r2SCANh gives BaTm2ZnO5 (space group Pnma) (remark: of the electrons alone, at long wavelengths) a refr. index of 1.99 and a birefringence Δn of 0.0130.
AM05 gives perovskite KNiF3 (space group Pm-3m) a lattice parameter a of 4.001 Å. In the lab, it shows a = 4.013 Å (perovskite, cubic perovskite cell).
vdW-DF-cx predicts that pyrite-type MnS$_{2}$ has a B$_{0}$ of 155 GPa. When it is measured, the bulk modulus is 76 GPa (hauerite, powder, isothermal, static compression).
SCAN gives Tl$_{2}$Te$_{3}$ (thallium telluride) (space group Cc) a lattice parameter a of 11.987 Å, a cell length b of 6.756 Å, a c-axis length of 10.280 Å and a β angle of 121.58 °.
optB88-vdW gives B1 MgS an enthalpy of formation of -1.62 eV/atom. Measurements on MgS (Fm-3m) find a formation enthalpy of -346 kJ/mol, or -1.793 eV/atom (298.15 K).
r2SCANh gives chalcopyrite GaAgS$_{2}$ (space group I-42d) (remark: the highest polar mode's) a TO phonon frequency at Γ of 366 1/cm.
HSE06 predicts that Hg$_{3}$AsS$_{4}$Cl (space group P6$_{3}$mc) has a computed minimum vertical gap between the valence and conduction bands of 2.84 eV.
PBE0 gives chalcopyrite GaCuTe$_{2}$ a B$_{0}$ of 53 GPa. Experiment gives it a bulk modulus of 44 GPa (chalcopyrite).
rVV10 gives Fe2P-type Pd$_{2}$Ge a lattice parameter a of 6.827 Å and a c-axis length of 3.536 Å. Measurements on Pd2Ge (P-62m) find a = 6.712, c = 3.408 Å (Fe2P type).
RPBE predicts that orthorhombic GaLiSe$_{2}$ has a computed minimum vertical gap between the valence and conduction bands of 2.06 eV. When it is measured, the band gap is 3.66 eV (at 80 K, from the optical absorption edge, on a single crystal).
revPBE predicts that alunite (KAl$_{3}$S$_{2}$O$_{14}$H$_{6}$) has a B$_{0}$ of 37 GPa.
PBE0 gives kotoite (Mg$_{3}$B$_{2}$O$_{6}$) a V/N of 9.3 A^3/atom. In the lab, it shows a volume of 9.29 Å³/atom (diffraction).
rVV10 predicts that Cr$_{2}$CdS$_{4}$ thiospinel has a lattice parameter a of 10.357 Å. Experiment gives it a = 10.21 Å (spinel).
PBE gives Tl6SeI4 (space group P4/mnc) a lattice parameter a of 9.556 Å and a c-axis length of 10.002 Å. As measured, Tl6SeI4 (P4/mnc) has a = 9.18, c = 9.68 Å.
HSE06+D3 gives B2 AlIr (space group Pm-3m) a lattice parameter a of 2.948 Å. When it is measured, a = 2.985 Å (B2).
HSE06 predicts that KTaO3 (space group Pm-3m) (on the r2SCAN structure) (remark: on the structure from r²SCAN) has an ion-clamped dielectric constant of 4.53. In the lab, it shows an electronic permittivity of 4.3 (single crystal, infrared reflectivity).
HISS predicts that MoNa$_{3}$O$_{4}$Cl (space group P4/nmm) (geometry: r2SCAN) has a computed minimum vertical gap between the valence and conduction bands of 6.66 eV.
RPBE predicts that wurtzite CuH has a C$_{33}$ of 140 GPa, a C$_{44}$ of 32.6 GPa and a C$_{66}$ of 31.3 GPa.
SCAN predicts that MnGeO$_{3}$ (space group Pbca) has a V/N of 12.2 A^3/atom. Experiment gives MnGeO3 (Pbca) a volume of 12.20 Å³/atom (diffraction).
vdW-DF2 predicts that Mn15Si26 (space group I-42d) has a magnetic moment of 0.02 μB per atom.
HSE06 predicts that wurtzite BeO (space group P63mc) (remark: of the electrons alone, at long wavelengths) has a refr. index of 1.71 and a birefringence Δn of 0.0157. In the lab, BeO (P63mc) shows a refractive index of 1.719 (hexagonal, 293 K) and a size of the birefringence of 0.015 (bromellite, at 589 nm).
BLYP gives LaOBr (space group P4/nmm) (remark: it relaxed far from the starting structure) a lattice parameter a of 4.137 Å and a c-axis length of 13.375 Å. Measurements on it find a = 4.159 Å (PbFCl type).
r2SCAN gives Na3As-type Na$_{3}$Sb a V/N of 29.3 A^3/atom. Experiment gives it a volume of 29.48 Å³/atom (diffraction).
HSE06+D3 gives Rb$_{2}$CuCl$_{4}$ (rubidium copper chloride) (space group Cmce) an enthalpy of formation of -1.63 eV/atom.
HSEsol gives LiClO4 (space group Pnma) a V/N of 11.7 A^3/atom. Measurements on it find a volume of 11.91 Å³/atom (173 K, diffraction).
SCAN predicts that Heusler GaVMn$_{2}$ has a V/N of 13.6 A^3/atom. Measurements on it find a volume of 14.15 Å³/atom (diffraction).
AM05 gives 2-MnP$_{4}$ (space group P-1) a V/N of 14.1 A^3/atom. As measured, it has a volume of 14.61 Å³/atom (diffraction).
r2SCANh gives YAH (AlYO$_{3}$) an enthalpy of formation of -3.55 eV/atom. Experimentally, AlYO3 (perovskite, Pnma) has a formation enthalpy of -1813.4 kJ/mol (298 K).
vdW-DF3-opt2 gives kosmochlor (CrNaSi$_{2}$O$_{6}$) a μ$_{spin}$(Cr) of 2.34 μB. As measured, it has an ordered moment of 2.3 μB (for Cr).
PBEsol gives rocksalt KCl (remark: of the electrons alone, at long wavelengths) a refr. index of 1.54 and a birefringence Δn of 0.000. In the lab, it shows a refractive index of 1.49 (at 1064 nm).
SCAN predicts that DyCuGe (dysprosium copper germanide) (space group P6$_{3}$mc) has a longitudinal wave velocity v$_{l}$ of 4.50 km/s, a transverse sound velocity of 2.62 km/s and a Debye temperature of 325 K.
HSE06, corrected for spin-orbit coupling predicts that B11 TiAu (space group P4/nmm) has an enthalpy of formation of -0.45 eV/atom.